crystal; symmetry; system; theory; remark; result; experiment
beta-TaNO; -; -; DFT (LDA); -; formation energy from the elements -2.34 eV/atom; -
α-calcium(110) surface; -; 11.7-Å-thick slab; DFT-r2SCAN; -; E_vac − EF 2.85 eV; Ca (Fm-3m): work function = 2.87 eV
rhombohedral Bi; R-3m; (11-20) surface, 4.5 Å film; DFT-PBEsol; -; E_vac − EF 4.06 eV; Bi (R-3m): work function = 4.22 eV (relatively uncertain value, photoemission)
BiSbSe2Te; No. 160; free-standing 2D crystal, 3 monolayers; HSE06@PBE; -; valence band maximum below the vacuum level 5.45 eV; -
Ta2NbW3C5; P1; -; PET-MAD-S 1.6 (machine-learned potential); -; bulk modulus K 302 GPa; -
Zn3STe2(11-20) surface; No. 156; 8.3-Å-thick slab; HSE06@PBE; -; calculated Eg^dir 2.706 eV; -
CoFe3; P4/mmm; -; DFT-PBE; -; "near-Fermi-level density of states (DOS, window half-width ≈ 0.2 eV) 0.649 states/eV per atom; avg. Fermi velocity vF 3.122 10⁵ m/s; spin polarisation of the electronic states near the Fermi level 9.45 %; max. atomic spin moment ms 2.559 μB"; -
ordered W0.5Mo0.5Si2; No. 65; -; SevenNet-0 (machine-learned potential); -; average volume per atom 13.7 A^3/atom; -
Sb3Ga3Se6Te2S; -; sheet; CHGNet 0.3.0 (machine-learned potential); doubtful: the cell and its end members may not have kept one structure; mixing energy relative to isostructural SbGaSe2Te and SbGaSe2S sheets -2.247 meV/atom; -
Fe2B; I4/mcm; -; DFT-PBEsol; -; "a-axis length 4.984 Å; lattice constant c 4.157 Å; density 7.881 g/cc; average nearest-neighbour interatomic distance 2.113 Å; min. internuclear distance 2.078 Å"; a = 5.11 Å (tetragonal), density = 7.43 g/cm³
ordered ZnSe0.5Te0.5(11-20) surface; No. 160; 8.4-Å-thick slab; PET-MAD-S 1.6 (machine-learned potential); -; surface formation energy 0.34 J/m^2; -
ordered Hf0.5Ti0.5Ge(010) surface; No. 38; 5.7-Å-thick slab; r²SCAN+rVV10; doubtful: it includes the strain energy of another functional's geometry; surface formation energy 1.88 J/m^2; -
LiBeAs(100) surface; No. 129; 14.9-Å-thick slab; MACE-MPA-0 (machine-learned potential); -; surface formation energy 0.63 J/m^2; -
rutile titania(001) surface; No. 136; 7.4-Å-thick slab; DFT-r2SCAN; -; valence band maximum below the vacuum level 5.95 eV; ionisation energy = 7.36 eV (single crystal, (001) face, photoelectron spectroscopy)
ordered Sr0.5Ca0.5; No. 123; neutral Ca monovacancy, 32-site supercell, μ_Sr at the Sr-rich limit; DFT-PBEsol; -; energy of formation 1.01 eV; -
PtNi3Si4; No. 38; neutral O interstitial defect, 32-atom supercell, elemental reference states; DFT (LDA); doubtful: it includes the strain energy of another functional's geometry; energy of formation -1.40 eV; -